Q: What does PW91 give for Bi<sub>2</sub>ScAlO<sub>6</sub> [P4/mmm, No. 123] (under 4 GPa)?
A: The volume is 12.0 Å³/atom.

Q: What does LDA give for tungsten disulphide [P6<sub>3</sub>/mmc]?
A: The volume is 16.9 Å³/atom.
In experiments on WS2 (P63/mmc), the volume is 17.68 Å³/atom (diffraction).

Q: What does LDA give for GaInSeTe<sub>2</sub> [R3m]?
A: The volume is 25.9 Å³/atom.

Q: What does PBE give for Au<sub>2</sub>GeInLa<sub>2</sub> [P3m1]?
A: The volume is 25.5 Å³/atom.

Task: estimate the PBEsol result for SnSc2Se4 [I-4m2].
Answer: volume 24.5 Å³/atom

Task: estimate the PET-OMat-S (machine-learned potential) result for AgAuCu [I4mm] (at a pressure of 16 GPa).
Answer: volume 14.3 Å³/atom

Task: estimate the MACE-MPA-0 (machine-learned potential) result for BiLi<sub>2</sub>NbO<sub>6</sub> [R3] (+1.2% equibiaxial strain in (0001)).
Answer: volume 12.7 Å³/atom

Q: What does LDA give for tungsten trisulphide [Pm-3m]?
A: The volume is 24.5 Å³/atom.